Calculated properties

MACE-MPA-0 (machine-learned potential) run on rhombohedral SnCdTe2 [R-3m] finished: volume = 31 Å³ per atom
GGA-PBEsol run on hexagonal SrAg4Au [P-6m2] finished: volume = 21 Å³ per atom
PET-OMAD-S (machine-learned potential) run on Nb2S5 [Pmmn] finished: volume = 25 Å³ per atom
MACE-MPA-0 (machine-learned potential) run on triclinic Cs4Na3LiSi2O8 [P1] finished: volume = 19 Å³ per atom
rev-vdW-DF2 run on orthorhombic Ge2PBr [Pmn2_1] finished: volume = 23 Å³ per atom
GGA-PBE run on rhombohedral BaCo2P2O8 [R-3] finished: volume = 12 Å³ per atom [measured: volume 12.15 Å³/atom (298 K, diffraction)]
rigid-ion Morse (force field) run on LN-type zinc metatitanate finished: volume = 10 Å³ per atom
PET-OMat-S+D3(BJ) (machine-learned potential) run on ε-indium monoselenide finished: volume = 29 Å³ per atom
GGA-PBE run on tetragonal Hf2GeSiO8 [I-4] finished: volume = 10 Å³ per atom
GGA-PBEsol run on orthorhombic MgCd2S3 [Pmn2_1] finished: volume = 24 Å³ per atom
PET-OMat-S (machine-learned potential) run on orthorhombic titanium monosilicide (TiSi) [Cmmm] finished: volume = 15 Å³ per atom
GGA-PBE run on monoclinic ordered Zr0.5Ti0.5O2 [P2/c] finished: volume = 13 Å³ per atom
r2SCAN+D3(BJ) run on monoclinic NbWS2Te2 [Cm] finished: volume = 22 Å³ per atom
PBEsol+D3(BJ) run on hexagonal AlGa2B3N3As3 [P-62m] finished: volume = 15 Å³ per atom
GGA-PBEsol run on La2Ni2In [P4/mbm] finished: volume = 22 Å³ per atom
r2SCAN+rVV10 run on tetragonal YInN2 [P4/mmm] finished: volume = 14 Å³ per atom
GGA-PBEsol run on SnPbGe6Te8 [Cm] finished: volume = 27 Å³ per atom
r²SCAN run on MgZnO2 [P-4m2] finished: volume = 12 Å³ per atom
DFT-LDA run on trigonal K2As2SnS6 [P-3] finished: volume = 24 Å³ per atom [measured: volume 25.59 Å³/atom (293 K, diffraction)]
r²SCAN run on ferroelectric sodium nitrite finished: volume = 13 Å³ per atom [measured: volume 13.92 Å³/atom (diffraction)]
GGA-PBE run on Co4Pt2TiNiAl8 [Imm2] finished: volume = 13 Å³ per atom
GGA-PBE run on orthorhombic InAlPAs [Pmm2] finished: volume = 25 Å³ per atom
GGA-PBEsol run on orthorhombic Si12C10SnGe [Amm2] finished: volume = 12 Å³ per atom
DFT-LDA run on copper (Cu) finished: volume = 11 Å³ per atom [measured: volume 11.81 Å³/atom (diffraction)]